QSGW predicts that tetragonal CuZn2AlTe4 (I-42m) has a calculated electronic band gap of 2.95 eV. HSE06 gives Cd5ZnO6 (P31m) a calculated electronic band gap of 1.23 eV. In experiments on Cd5ZnO6 (alloy, Fm-3m), the optical gap is 2.88 eV (film, optical absorption). HSE06 predicts that tetragonal SrSm2Se4 (I-42d) (remark: 4f levels left out) has a calculated electronic band gap of 2.54 eV. HSE06 gives orthorhombic Gd2USe5 (Pnma) a calculated electronic band gap of 1.56 eV. HSE06 gives orthorhombic Nd2W3O12 (Pbcn) (remark: 4f levels left out) a calculated electronic band gap of 6.12 eV. an optimally tuned hybrid predicts that Ti(NO3)4 (P21/c) has a calculated electronic band gap of 6.54 eV. HSEsol predicts that beta-HgS (F-43m) has a calculated electronic band gap of 0.30 eV. In the lab, HgS (F-43m) shows an optical gap of 0.54 eV (film, absorption edge from transmission and reflection). r2SCAN+rVV10 predicts that monoclinic TiTe3 (P2_1/m) has a calculated electronic band gap of 0.00 eV. r2SCAN gives orthorhombic IrPTe (Pbca) a calculated electronic band gap of 1.05 eV. HSE06 predicts that monoclinic AgZn2O(BO3) (P2_1/c) has a calculated electronic band gap of 2.94 eV. HSE06 predicts that orthorhombic Mg56SnSi7N48 (F222) has a calculated electronic band gap of 2.72 eV. DD-r2SCANH with spin-orbit coupling predicts that monoclinic CaTiGeO5 (C2/c) has a calculated electronic band gap of 5.39 eV. DD-r2SCANH with spin-orbit coupling gives orthorhombic SrLaGa3O7 (Cmm2) a calculated electronic band gap of 6.48 eV. HSE06 gives MnAlGe (Imm2) a calculated electronic band gap of 0.00 eV. In the lab, MnAlGe (P4/nmm) shows a band gap of 0 eV (metallic, no gap). DD-RSH-CAM with spin-orbit coupling gives rhombohedral Mg3WO6 (R-3) a calculated electronic band gap of 6.24 eV. r2SCAN+rVV10 gives TlYTe2 (R-3m) a calculated electronic band gap of 0.77 eV. HSE06 predicts that cubic Sr(NO3)2 (Pa-3) has a calculated electronic band gap of 5.98 eV. HSE06 predicts that rhombohedral Y16Bi15WO48 (R3) has a calculated electronic band gap of 1.86 eV. HSE06 predicts that SiS2 (P21/c) has a calculated electronic band gap of 4.12 eV. r2SCANh predicts that BiMg2VO6 (Cmcm) has a calculated electronic band gap of 4.62 eV. r2SCAN0 predicts that Sr23InZr4O32 (Cmmm) has a calculated electronic band gap of 1.73 eV. HSE06 predicts that tetragonal Zn2GeTe4 (I-4) has a calculated electronic band gap of 0.96 eV. HSE06 predicts that monoclinic Ga2Si2O7 (P2_1/c) has a calculated electronic band gap of 5.89 eV. HSE06 predicts that orthorhombic Sr2LaTa3O11 (Immm) has a calculated electronic band gap of 4.58 eV. HSE06 gives hexagonal Ca2PtO4 (P-62m) a calculated electronic band gap of 2.93 eV. r2SCANh gives rhombohedral LaSc15W16N48 (R3) a calculated electronic band gap of 2.33 eV. HSE06 predicts that rhombohedral KLi6TaO6 (R-3m) has a calculated electronic band gap of 6.21 eV. HSE06+D3 predicts that orthorhombic Dy2Se3 (Pnma) (remark: 4f levels left out) has a calculated electronic band gap of 0.78 eV. HSE06 predicts that cubic Ca6SiO8 (Fm-3m) has a calculated electronic band gap of 4.33 eV. HSE06 predicts that monoclinic Li2ZrO3 (C2/c) has a calculated electronic band gap of 5.60 eV. As measured, Li2ZrO3 (C2/c) has a smallest direct gap of 5.5 eV (powder, UV-vis diffuse reflectance). r2SCAN0 gives orthorhombic Sr23YZr4O32 (Cmmm) a calculated electronic band gap of 0.00 eV. HSE06 predicts that tetragonal SrTiO3 (I4/mcm) has a calculated electronic band gap of 3.39 eV. Measurements on SrTiO3 (I4/mcm) find a band gap of 3.25 eV (perovskite, single crystal, 8 K, time-gated photoluminescence).